DFT results

r2SCAN+rVV10 predicts that Ti2Si2O7 [C2/m] has a compression modulus of 180 GPa.
r2SCAN+rVV10 predicts that La3HfSb5 [P6_3/mcm, no. 193] has a compression modulus of 66 GPa.
r2SCAN+rVV10 gives Cu2In2TeS3 [C2] a compression modulus of 69 GPa.
r2SCAN+U gives scheelite-type BaMoO4 [I41/a] a compression modulus of 63 GPa. Experiment gives it a bulk modulus of 56 GPa (scheelite, high-pressure synchrotron powder X-ray diffraction).